Simulation summary

crystal, space group, system, functional, remark, result, observed
monoclinic ordered Hf0.25Ti0.75O2, Cm, +1.2% biaxial strain in the (001) plane, DFT (PBEsol), -, conduction-band effective mass 0.69 m0, -
2H-Si0.5Ge0.5, -, -1.2% uniaxial strain along [11-20], DFT-LDA, -, frequency of the lowest Γ-point optical mode (negative values denote imaginary frequencies) 71.68 1/cm, -
cubic CsRbBiTlCl6, F-43m, -, r2SCAN meta-GGA, -, theoretical minimum vertical band gap 2.058 eV, -
cubic FeCoNi2, Fm-3m, -, DFT (PBEsol), without LO-TO splitting, maximum zone-center phonon frequency (no LO-TO splitting) 224 1/cm, -
Fe2CoPd, P-6m2, -, DFT-LDA, -, N(E) within ~0.2 eV of EF 1.258 states/eV per atom; mean Fermi speed 2.275 10⁵ m/s; electron spin polarization in an energy window around EF -63.89 %; maximum site-projected spin moment 2.632 μ_B, -
trigonal PtPb4C4Sn, P3m1, -, DFT (PBE), doubtful: it includes the strain energy of another functional's geometry, formation enthalpy 1.23 eV atom⁻¹, -
CrF2, P21/c, "+2.4% biaxial strain in the (100) plane, other dimensions held", PBEsol+U, -, total magnetic moment per atom 1.33 μB/atom, -
FeCo2Ni2, I4/mmm, -, EAM (force field), -, volume per atom 11.1 Å³/atom, -
monoclinic ZnSiO3, C2/m, +3% uniaxial strain along [010], rigid-ion Morse (force field), doubtful: it relaxed to a cell whose proportions differ from the given one's by over 8%, volume per atom 10.8 Å³/atom, unstrained ZnSiO3 (C2/c): volume 11.05 Å³/atom (diffraction)
HgTe, Fm-3m, on the lattice of SrTe, DFT (PBEsol), -, average nearest-neighbor distance ⟨dNN⟩ 3.300 Å; mean Hg-site bond distance (CN = 6) 3.300 Å, -
monoclinic Co3Ni2Si10, C2/m, +1% uniaxial strain along [001], DFT-LDA, -, N(E) within ~0.4 eV of EF 0.218 states/eV per atom, -
orthorhombic BaAg2ZrTe4, Cmm2, -, DFT (PBEsol), -, frequency of the lowest Γ-point optical mode (negative values denote imaginary frequencies) 32.26 1/cm, -
PdAu7, Cmmm, -1% uniaxial strain along [100], PET-OMAD-S (machine-learned potential), -, volume per atom 16.6 Å³/atom, -
PtS2, P-3m1, +1% biaxial strain in the (0001) plane, PET-MAD-S 1.6+D3(BJ) (machine-learned potential), doubtful: it relaxed to a cell whose proportions differ from the given one's by over 8%; without LO-TO splitting, maximum zone-center phonon frequency (no LO-TO splitting) 346 1/cm, "PtS2 (P-3m1): highest zone-centre phonon 343 cm⁻¹ (film, Raman)"
SnGe3, Cm, -, DFT (PBEsol), -, lattice parameter along the a axis 13.79 Å; b lattice parameter 4.155 Å; lattice parameter c 11.86 Å; mass density 5.446 g/cm^3; average nearest-neighbor distance ⟨dNN⟩ 2.511 Å; β (conventional cell) 115.0 °, -
β-MnO2, -, -1% biaxial strain in the (001) plane, DFT-LDA, -, N(E) within ~0.2 eV of EF 0.246 states/eV per atom; maximum site-projected spin moment 2.575 μ_B, unstrained MnO2 (P42/mnm): ordered moment 2.34 μB (for Mn)
W2S3Se, -, "sheet, +2% uniaxial strain along a shortest lattice vector", DFT-LDA, doubtful, electron affinity χ 3.84 eV, -
trigonal AgIn, P3m1, -0.8% uniaxial strain along [0001], r2SCAN meta-GGA, -, mean strain normal to the load axis 0.303 %, -
orthorhombic Co2Ni3Si10, Immm, -, PET-OMat-S (machine-learned potential), -, formation enthalpy -0.42 eV atom⁻¹, -
GeSi2N4, Pm, -1.5% biaxial strain in the (100) plane, GFN1-xTB (tight binding), -, conduction-band effective mass 1.21 m0, -
Sc2In3GaN6, Cm, +2.4% biaxial strain in the (001) plane, DFT-LDA, doubtful, harmonic mean of the directional hole effective masses 0.782 m0, -
monoclinic ordered SbAsSe1.5Te1.5, Pm, -, PBE+D3(BJ), -, volume per atom 27.6 Å³/atom, -
orthorhombic ordered Hf0.25Zr0.5Ti0.25N, Pmm2, -, SevenNet-l3i5 (machine-learned potential), -, frequency of the lowest Γ-point optical mode (negative values denote imaginary frequencies) 119.6 1/cm, -
trigonal Ag3Bi2PSe6, P-3m1, -, DFT (PBE), -, volume per atom 23.6 Å³/atom, -
TiVO3, R-3, "+2% biaxial strain in the (11-20) plane, other dimensions held", PET-OMat-S (machine-learned potential), -, energy relative to the unstrained structure 9.158 meV/atom; average in-plane stress (tensile positive) 6.421 GPa, -
InSe, I4/mcm, on the lattice of InTe, DFT (PBEsol), -, theoretical minimum vertical band gap 0.191 eV, unstrained InSe (hexagonal layered): smallest direct gap 1.4 eV
orthorhombic AuGaSeTe, I2_12_12_1, -, PET-OMat-S (machine-learned potential), without LO-TO splitting, maximum zone-center phonon frequency (no LO-TO splitting) 202 1/cm, -
orthorhombic YScGaN3, Imm2, -, BLYP, -, harmonic mean of the directional hole effective masses 0.599 m0, -
orthorhombic Mn3Co2NiPb6, Cmmm, -, MACE-MPA-0 (machine-learned potential), -, frequency of the lowest Γ-point optical mode (negative values denote imaginary frequencies) 36.76 1/cm, -
L12 Ni3Pt, Pm-3m, -, AM05, -, total magnetic moment per atom 0.51 μB/atom, "saturation moment per atom 0.415 μB (Cu3Au type, 0 K, ordered state)"
hexagonal ordered YIn0.5Ga0.5O3, P-6m2, on the lattice of Sc2InGaO6, DFT (PBE), -, conduction-band effective mass 0.42 m0, -
trigonal PbSi5Ge6, P3m1, -, PET-MAD-S 1.6 (machine-learned potential), -, frequency of the lowest Γ-point optical mode (negative values denote imaginary frequencies) 30.98 1/cm, -